DFT results

Within DFT (LDA), MgGeN2 (R3m, rhombohedral) (remark: doubtful) is found to have a lowest ω_opt(Γ) (< 0 if imaginary) of 164.2 cm⁻¹.
Within DFT (PBE), ordered Sn0.1Ge0.7Si0.2 (R3m, rhombohedral) ((0001) in-plane biaxial strain of +0.75%) is found to have a cell volume per atom of 24.5 Å³ per atom.
Within MACE-MPA-0 (machine-learned potential), ordered Sn0.5Si0.5O2 (I41md, tetragonal) (uniaxial strain ε = -0.5% along [001]) is found to have a cell volume per atom of 10.3 Å³ per atom.
Measurements on unstrained FeSn2 (I4/mcm) find an ordered moment of 1.7 μB (for Fe, 5 K, magnetic structure in MAGNDATA). Within DFT (PBE), FeSn2 (Fmmm, orthorhombic) (uniaxial strain ε = +2% along [001]) is found to have a DOS near EF (about ±0.4 eV) of 0.589 states/eV per atom, a largest atomic spin magnetic moment of 1.907 μB, a total energy per atom referenced to zero strain of 3.828 meV atom⁻¹ and a uniaxial normal stress (compression negative) of 3.058 GPa.
ordered PtGe0.25Si0.75 (Pmc21, orthorhombic) (uniaxial strain ε = -2% along [010]) was studied in DFT (r2SCAN), where its total energy per atom referenced to zero strain equals 3.869 meV atom⁻¹ and its uniaxial normal stress (compression negative) equals -3.716 GPa.
As measured, unstrained BaNbO3 (Pm-3m) has a volume of 13.18 Å³/atom (diffraction). cubic perovskite BaNbO3 (Pm-3m) (+1.5% uniaxial strain along [110]) was studied in DFT (r2SCAN), where its cell volume per atom equals 13.9 Å³ per atom.
Within MACE-MPA-0 (machine-learned potential), MnFe2PtNi8 (Pmmm, orthorhombic) is found to have a heat of formation of -0.13 eV per atom.
WReS4 (P21/m, monoclinic) (6 GPa) was studied in PBE+D3(BJ), where its a equals 5.605 Å, its b-axis length equals 3.121 Å, its unit-cell parameter c equals 11.22 Å, its crystallographic density Dx equals 8.508 g/cm3 and its nearest-neighbor distance averaged over all atoms equals 2.375 Å.
Experimentally, unstrained BAs (zinc blende, F-43m) has a highest zone-centre phonon of 697.7 cm⁻¹ (single crystal, Raman spectroscopy). cubic BAs (F-43m) (+3.38% shear strain between [001] and [110]) was studied in GFN1-xTB (tight binding) (remark: without LO-TO splitting), where its ω_max(Γ) equals 720 cm⁻¹.
HfSnS4 (P-4m2, tetragonal) was studied in DFT (PBE), where its heat of formation equals -0.73 eV per atom.
Within DFT (PBE), InSc2N3 (P-3m1, trigonal) ((0001) in-plane biaxial strain of +1.6%) is found to have a total energy per atom referenced to zero strain of 7.600 meV atom⁻¹ and a mean biaxial stress (tension positive) of 6.600 GPa.
ordered In0.75Ga0.25Se (Pm, monoclinic) was studied in DFT (LDA) (remark: doubtful: it includes the strain energy of another functional's geometry), where its heat of formation equals -0.48 eV per atom.
Ru2RhCo (Pmm2) was studied in DFT (r2SCAN), where its DOS near EF (about ±0.4 eV) equals 1.020 states/eV per atom and its largest atomic spin magnetic moment equals 1.814 μB.
Measurements on ZrSi (Cmcm) find a volume of 17.49 Å³/atom (diffraction). ZrSi (Fm-3m, cubic) was studied in PW91, where its cell volume per atom equals 19.8 Å³ per atom.
Within PET-OMat-S (machine-learned potential), NbAs2 (C2/m, monoclinic) (C2 starting geometry) is found to have an energy difference ΔE with respect to the C2/m phase of 0.00 meV atom⁻¹.
Within PET-OMat-S (machine-learned potential), ordered W0.5Mo0.5GeSi (P4mm, tetragonal) (uniaxial strain ε = -0.5% along [110]) is found to have a cell volume per atom of 14.4 Å³ per atom.
Within DFT (PBEsol), NbMoRu2 (P4/mmm, tetragonal) ((100) in-plane biaxial strain of +0.75%) is found to have a lowest ω_opt(Γ) (< 0 if imaginary) of 112.9 cm⁻¹.
Within DFT (PBE), Ru2Ge3 (P-3m1) is found to have an out-of-plane (c-axis) ρλ product of 31.87 10⁻¹⁶ Ω m².
SrCa2MgGe2 (Pmn21, orthorhombic) (in the SrCa2MgPb2 lattice) was studied in DFT (PBE), where its nearest-neighbor distance averaged over all atoms equals 3.011 Å and its d_avg (Ge site to first-shell neighbours) equals 3.315 Å.
Within DFT (PBE), ordered Mg0.5Zn0.5O (Cm, monoclinic) (Cm configuration, 56% heteroatomic pairs) is found to have a heat of formation of -2.06 eV per atom.
Na3AuCl4 (I4/mmm, tetragonal) was studied in PET-OMat-S (machine-learned potential) (remark: without LO-TO splitting), where its ω_max(Γ) equals 194 cm⁻¹.
Within DFT (PBE), Ga5AlAs6 (R3, rhombohedral) (remark: without LO-TO splitting) is found to have an ω_max(Γ) of 335 cm⁻¹.
Al4AsN3 (P-43m, cubic) was studied in MACE-MPA-0 (machine-learned potential) (remark: without LO-TO splitting), where its ω_max(Γ) equals 548 cm⁻¹.
A 2D slab of ordered MoS1.5Se0.5 (+1.2% in-plane biaxial strain) was studied in DFT (PBEsol) (remark: doubtful), where its electron affinity χ equals 4.42 eV.
SrHf5 (P2/m) was studied in PET-OMAD-S (machine-learned potential), where its Hill shear modulus equals 22.80 GPa, its Hill Young's modulus EH equals 61.11 GPa, its ν (Hill average) equals 0.340, its longitudinal wave velocity of the polycrystalline aggregate equals 2.879 km/s, its S-wave velocity of the polycrystalline material equals 1.418 km/s and its Debye temperature (elastic) equals 164.5 K.
Bi2TiMoO8 (C2, monoclinic) was studied in MS2, where its computed Eg (direct) equals 1.923 eV.
When CdIn2Se4 (α, P-42m) is measured, the smallest direct gap is 1.64 eV (optical absorption). CdIn2Se4 (I-42m, tetragonal) was studied in HSE06@PBE, where its computed Eg (direct) equals 1.453 eV.
Ba2CaTeO6 (Fm-3m) was studied in revPBE, where its computed electronic band gap equals 3.11 eV.
Within revPBE, La2NiLiSb4 (P-4m2, tetragonal) ((100) in-plane biaxial strain of +1%) is found to have a computed electronic band gap of 0.00 eV.
Within DFT (PBEsol), α-quartz-type GaAsO4 (P3121, trigonal) ((10-10) in-plane biaxial strain of -0.8%) is found to have a total energy per atom referenced to zero strain of 0.585 meV atom⁻¹ and a mean biaxial stress (tension positive) of -0.597 GPa.
Cu2Te (Fm-3m) (at 9 GPa) was studied in PET-OMat-S (machine-learned potential), where its cell volume per atom equals 17.6 Å³ per atom.
As measured, PbS (Fm-3m) has a volume of 25.98 Å³/atom (200 K, diffraction). galena (PbS) (Fm-3m) (started as R3m) was studied in DFT (PBE), where its cell volume per atom equals 26.9 Å³ per atom.